{"formula": "LiAgCdSiSe3Te", "sg": "P1", "xc": "MACE-MPA-0 (machine-learned potential)", "frequency of the lowest Γ-point optical mode (negative values denote imaginary frequencies) [cm^-1]": 37.24}
{"formula": "Rb3K3OTe2", "sg": "Fmm2", "xc": "r²SCAN+D3(BJ)-ATM", "hole eff. mass (directional harmonic avg.) [mₑ]": 0.729, "max. Γ phonon freq. (computed cell) [cm^-1]": 329.8, "ΔH_mix relative to Rb6OTe2 (Fm-3m) and K6OTe2 (Fm-3m) [meV/atom]": 4.245}
{"formula": "MgLa2GeO6", "sg": "R-3", "xc": "r2SCAN", "computed Eg [eV]": 4.88}
{"formula": "Li2CdSnSe4", "sg": "I-42m", "xc": "HSE06", "average volume per atom [Å3/atom]": 26.2, "experimental value": "Li2CdSnSe4 (Pna21): volume = 25.80 Å³/atom (293 K, diffraction)"}
{"formula": "In5Ga2N5As2", "sg": "R3m", "case": "at 3 GPa", "xc": "PBEsol", "average volume per atom [Å3/atom]": 16.8}
{"formula": "Hf2NbSe6", "sg": "R-3", "xc": "rVV10", "average volume per atom [Å3/atom]": 24.6}
{"formula": "TiSnS2Te2", "sg": "P3m1", "xc": "optPBE-vdW", "remark": "without LO-TO splitting", "maximum zone-center phonon frequency (no LO-TO splitting) [cm^-1]": 320}
{"formula": "CoPt3", "sg": "R-3m", "xc": "PET-OMat-S (machine-learned potential)", "ΔHf [eV/atom]": -0.06}
{"formula": "Ti4SeS", "sg": "P-6m2", "xc": "HSE03", "computed Eg [eV]": 0.00}
{"formula": "In2Ga3As2Sb3", "sg": "R3m", "case": "(10-10) plane strained biaxially by -0.5%", "xc": "r2SCAN", "computed Eg [eV]": 0.00}
{"formula": "TiNb2RuN2", "sg": "Imm2", "xc": "r2SCAN", "intrinsic resistivity at 300 K [μΩ cm]": 59.5}
{"formula": "Zr8Co2NiPd", "sg": "P422", "xc": "HSE06", "electronic density of states near the Fermi level (within about 0.4 eV) [states/eV per atom]": 0.853, "max. Γ phonon freq. (computed cell) [cm^-1]": 209.9, "ΔH_mix relative to Zr4CoNi (I422) and Zr4CoPd (I422) [meV/atom]": -4.681}
{"formula": "MnCo7", "sg": "Fm-3m", "xc": "r2SCAN", "average volume per atom [Å3/atom]": 11.2}
{"formula": "LiAgAl2Se4", "sg": "I-42m", "case": "+3.6% shear strain between [110] and [001]", "xc": "PBEsol", "strain energy per atom [meV/atom]": 1.826, "σ_shear [GPa]": 0.699}
{"formula": "Ge3Si5", "sg": "P-4m2", "case": "+3.6% biaxial strain in the (110) plane, other dimensions held", "xc": "GFN1-xTB (tight binding)", "strain energy per atom [meV/atom]": 28.46, "average in-plane stress (σxx + σyy)/2 (tensile > 0) [GPa]": 4.917}
{"formula": "V6WSn", "sg": "Pm-3", "case": "on the lattice of V6WGe", "xc": "PBEsol", "electronic density of states near the Fermi level (within about 0.2 eV) [states/eV per atom]": 0.760}
{"formula": "Ge11Sn5", "sg": "P3m1", "xc": "HSE06", "computed Eg [eV]": 0.00}
{"formula": "LuScB2O6", "sg": "R-3", "case": "uniaxially strained by +1% along [0001], zero transverse strain", "xc": "PBEsol", "strain energy per atom [meV/atom]": 0.610, "σ_uniaxial (tensile > 0) [GPa]": 1.844}
{"formula": "CrSi2", "sg": "Fddd", "xc": "GAM", "bulk modulus B [GPa]": 277, "experimental value": "CrSi2 (P6222): bulk modulus = 172 GPa (single crystal)"}
{"formula": "WNb2Si2", "sg": "P4/mbm", "xc": "PBEsol", "frequency of the lowest Γ-point optical mode (negative values denote imaginary frequencies) [cm^-1]": 112.7, "basal-plane resistivity due to electron-phonon scattering at 300 K [μΩ cm]": 30.59, "phonon resistivity ρph parallel to c at T = 300 K [μΩ cm]": 56.52, "electron-phonon mass enhancement parameter λ": 0.553, "mean free path le of conduction electrons at 300 K [nm]": 3.965}
{"formula": "Sc2CoIn", "sg": "P4/mmm", "case": "-1.5% (100) biaxial strain, out-of-plane dimension fixed", "xc": "HSE06", "computed Eg [eV]": 0.00}
{"formula": "Sr4P2ClBr", "sg": "P2/m", "xc": "PBEsol", "remark": "doubtful", "me* [mₑ]": 0.43}
{"formula": "PtNiSi2", "sg": "P4mm", "xc": "AM05", "average volume per atom [Å3/atom]": 12.8}
{"formula": "NbCr2Si", "sg": "Ama2", "xc": "HSE06", "remark": "doubtful: it includes the strain energy of another functional's geometry", "ΔHf [eV/atom]": 0.23}
{"formula": "Y3Au2Ga", "sg": "P4/mmm", "case": "+0.75% uniaxial strain along [100]", "xc": "rMS-RPBEl", "electronic density of states near the Fermi level (within about 0.2 eV) [states/eV per atom]": 0.549, "strain energy per atom [meV/atom]": 0.341, "σ_uniaxial (tensile > 0) [GPa]": 0.509}
{"formula": "cubic TiS2", "xc": "PET-MAD-S 1.6+D3(BJ) (machine-learned potential)", "average volume per atom [Å3/atom]": 19.0, "experimental value": "TiS2 (C2/m): volume = 39.12 Å³/atom (diffraction)"}
{"formula": "wurtzite-derived Mg2PN3", "xc": "r2SCAN", "ΔHf [eV/atom]": -1.12}
{"formula": "CuAl2Se3Br", "sg": "Cm", "xc": "PBEsol", "remark": "doubtful", "εs": 8.3}
{"formula": "C15 TaCr2", "case": "under uniaxial strain of -2% in the [111] direction", "xc": "r2SCAN", "frequency of the lowest Γ-point optical mode (negative values denote imaginary frequencies) [cm^-1]": 154.5}
{"formula": "ZrInAl2", "sg": "I-4m2", "xc": "PBEsol", "remark": "without LO-TO splitting", "maximum zone-center phonon frequency (no LO-TO splitting) [cm^-1]": 310}
{"formula": "LaCuGa2", "sg": "R-3m", "case": "lattice parameters set to LaAuGa2 values", "xc": "r2SCAN", "frequency of the lowest Γ-point optical mode (negative values denote imaginary frequencies) [cm^-1]": 85.83}
{"formula": "Sr2RuAlO6", "sg": "Fm-3m", "xc": "MS1", "remark": "not the ground state", "net magnetic moment μ [μB per atom]": 0.30}